| crystal | space group | system | theory | remark | result | observed |
|---|---|---|---|---|---|---|
| orthorhombic chromium vanadate | - | - | LDA | doubtful: it includes the strain energy of another functional's geometry | E_f -2.43 eV/atom | - |
| YAl₄BN₆ | P3m1 | - | PET-OMat-S (machine-learned potential) | - | lowest optical-branch frequency at the BZ center (negative for an imaginary mode) 18.17 1/cm | - |
| SnS₂ (tin disulfide) | - | atomically thin sheet | TPSS | - | lowest optical-branch frequency at the BZ center (negative for an imaginary mode) 190.0 1/cm | - |
| Zr₂Sn₂SSe₇ | - | atomically thin sheet, +2.4% uniaxial strain in its plane, at right angles to a shortest lattice vector | PBEsol | - | work function Φ 5.91 eV | - |
| RuSi (ruthenium monosilicide) | F-43m | - | GW (G0W0@PBE) | - | calculated bandgap 0.31 eV | RuSi (P213): band gap 0.26 eV (electrical transport) |
| Co21Ga2C6 | Fm-3m | - | PBE | - | largest single-site spin moment (m_max) 1.640 μ_B | - |
| WMoO₅ | Amm2 | - | r2SCAN | - | DOS within ~0.2 eV of E_F 0.290 states/eV per atom | - |
| Ba2SrTi3O9 | Cmmm | at 20 GPa | r2SCAN | doubtful | reciprocal of the direction-averaged inverse hole effective mass 1.112 m_0 | - |
| rock-salt ZnO | Fm-3m | - | PBE+D3(BJ) | - | D_calc 6.845 g/cm^3; average nearest-neighbour interatomic distance 2.145 Å; unit-cell parameter a 4.290 Å; mean distance d_avg of the 2 nearest atoms from the Zn site 2.145 Å | density 6.91 g/cm³ (rock salt), a = 4.275 Å (rocksalt, powder, 298 K, quenched to 1 bar, X-ray diffraction) |
| CuMnO₂ | C2/m | -1.5% uniaxial strain along [010] | PBEsol | - | largest single-site spin moment (m_max) 3.170 μ_B; elastic strain energy 1.889 meV/atom | unstrained CuMnO2 (C2/m): ordered moment 3.03 μB (for Mn, 4 K, neutron powder diffraction) |
| KBiTi₂O₆ | P4/mmm | at 5 GPa | r2SCAN | - | calculated smallest valence-to-conduction band gap at the same k-point 2.690 eV | K0.5Bi0.5TiO3 (alloy, P4mm) at ambient pressure: optical gap 3.01 eV (ceramic, direct, (αhν)^2 plot, UV-visible Tauc plot) |
| Sn₂CdSeTe₂ | P3m1 | - | SevenNet-0 (machine-learned potential) | - | volume 29.5 Å³/atom | - |
| TaWMo₂ | P2/m | +1% biaxial strain in the (001) plane | EAM (force field) | - | elastic strain energy 4.432 meV/atom; average in-plane stress (tensile positive) 4.325 GPa | - |
| CsCl-type AuZn | - | - | PBE | - | ν_H 0.419 | - |
| Cu₂CdSnO₄ | P-3m1 | +2.4% shear strain between [1-100] and [11-20] | PBEsol | - | magnetic moment per atom 0.08 μB/atom | - |
| K₂AgSbBr₆ | Fm-3m | on the lattice of K2AgSbCl6 | r2SCAN | - | calculated smallest valence-to-conduction band gap at the same k-point 2.123 eV | - |